[DFT-r2SCAN] CrIr4 [I4/m], (001) surface, 9.4 Å film: calculated band gap = 0.00 eV
[DFT (LDA)] Sb6S2Se2Te5 [C2/m]: calculated band gap = 0.19 eV
[M06-SX] Br2 Cl2 Cs2 I2 Sn1 [Fmmm]: calculated band gap = 2.41 eV
[DFT-HSE06] Ba1 Fe1 Si3, (100) thin film, approximately 8 Å thick, indexed in the unit cell of the ordered structure: calculated band gap = 0.00 eV
[DFT-HSE06] Rh2In2Sn [P-3m1], (10-10) surface, 11.5 Å film: calculated band gap = 0.00 eV
[DFT-r2SCAN] Ag1 Sc6 Te2 [P-62m]: calculated band gap = 0.00 eV
[DFT-HSE06] HfTiNiSi2 [Pmc21]: calculated band gap = 0.00 eV
[DFT-HSE06] Ga1 In8 Sn6 (10-11) [R-3], 13.6 Å slab: calculated band gap = 0.00 eV
[DFT-PBEsol] ThPb3, (111) film, about 11 Å thick, with Bi for the outermost Pb: calculated band gap = 0.00 eV
[DFT-r2SCAN] Ni1 P1 Se3 [C2/m] (remark: not the ground state): calculated band gap = 0.43 eV; vs expt.: optical gap = 1.2 eV
[PBEsol+DMFT] Fe3 Mn1 Ni4 [I4/mmm]: calculated band gap = 0.00 eV
[DFT-HSE06] Se4 Ta2 Ti1 [C2/m]: calculated band gap = 0.00 eV
[DFT-HSE06] Au3 Cu1 In1, (100) thin film, ≈8-Å-thick layer with the outermost In substituted by Ag, indices in the ordered crystal's lattice basis: calculated band gap = 0.00 eV
[DFT (LDA)] FeGe [Pm-3m]: calculated band gap = 0.00 eV; vs expt.: FeGe (hexagonal kagome (CoSn type), P6/mmm): band gap = 0 eV (metallic, no gap)
[r²SCAN+D3(BJ)-ATM] Bi1 O12 Sc6 (10-11) [R-3], 11.9 Å slab: calculated band gap = 0.00 eV
[DFT-HSE06] Br3 I1 K2 Te1 [Fmm2]: calculated band gap = 2.57 eV